Computed values

DFT-HSE06 gives BiIn₂TaO₈ (space group Cmmm) a computed bandgap energy of 1.66 eV.

DFT-HSE06 gives Tl₂Cu₂SnS₄ (space group Ibam) a computed bandgap energy of 1.04 eV. Experimentally, Tl2Cu2SnS4 (Ibam) has a band gap of 1.4 eV (powder).

DFT-HSE06 predicts that C₁₆H₂₂N₈NiO₁₀ (space group P-1) has a computed bandgap energy of 4.13 eV.

DFT-HSE06 gives CuNbO₃ (space group C2/m) a computed bandgap energy of 2.21 eV. When it is measured, the band gap is 2.0 eV (approximate value).

DFT-HSE06 gives Li₃Sr₂YbBiSb₂ (space group Amm2) a computed bandgap energy of 1.16 eV.

DFT-HSE06 gives CsMg(NH)(NH2) (space group Pnma) a computed bandgap energy of 3.06 eV.

DFT-HSE06 predicts that Pd5Pt (space group P-6m2) has a computed bandgap energy of 0.00 eV.

DFT-HSE06 gives AlBS₃ (space group Cmc2₁) a computed bandgap energy of 3.21 eV.

DFT-HSE06 predicts that Sr₃Fe₂NbO₉ (space group P-3m1) has a computed bandgap energy of 0.00 eV.

DFT-HSE06 predicts that FeSn₂Te₂F₂ (space group P-4m2) has a computed bandgap energy of 0.93 eV.

DFT-HSE06 predicts that CrTiBr6 (space group C2/c) has a computed bandgap energy of 2.14 eV.

DFT-r2SCAN gives Dy₂AlGe₂ (space group P4/mbm) (remark: 4f levels left out) a computed bandgap energy of 0.00 eV.

DFT-HSE06 predicts that PbFeP2O7 (space group P21/c) has a computed bandgap energy of 4.09 eV.

DFT-HSE06 gives AgVSe₂ (space group Pbcm) a computed bandgap energy of 1.26 eV.

DFT-HSE06 predicts that CdP₁₅ (space group P-1) has a computed bandgap energy of 0.00 eV.

DFT-HSE06 predicts that C₁₂H₃₈B₄N₂O₆ (space group P-1) has a computed bandgap energy of 7.19 eV.

DFT-r2SCAN gives GdZnAl (space group P6₃/mmc) a computed bandgap energy of 0.00 eV.

DFT-HSE06 predicts that InPaV₂O₈ (space group I-4) has a computed bandgap energy of 2.18 eV.

DFT-HSE06 predicts that SrBiO2Cl (space group Cmcm) has a computed bandgap energy of 4.50 eV. In experiments on SrBiO2Cl (Cmcm), the band gap is 3.5 eV (powder).

DFT-r2SCAN gives Zr₃GaN (space group Cmcm) a computed bandgap energy of 0.00 eV.

DFT-HSE06 predicts that Au₅SiSb (space group P4/mmm) has a computed bandgap energy of 0.00 eV.

DFT-HSE06 predicts that TlAgPuCl6 (space group P-31c) has a computed bandgap energy of 1.52 eV.

r2SCAN+U predicts that Ba₂YMnO₆ (space group Fm-3m) has a computed bandgap energy of 0.00 eV.

DFT-HSE06 predicts that C₂₆H₃₄N₂O₄S₄ (space group P-1) has a computed bandgap energy of 1.63 eV.